Simulation summary

| formula | space group | case | functional | theoretical direct band gap [eV] | expt. |
|---|---|---|---|---|---|
| Hf3S4Se2 | - | 2D sheet | HSE06@PBE | 1.863 | - |
| Cs2CuScCl6 | P-3m1, trigonal | - | PBE0 | 4.359 | - |
| CdZn2Se3 | P6_3mc, hexagonal | - | PBE0@PBE | 2.487 | - |
| WZ indium monoarsenide | - | - | r2SCAN+D4 | 0.188 | InAs (wurtzite, P63mc): band gap = 0.48 eV (nanostructure, 10 K, polarized photocurrent spectroscopy) |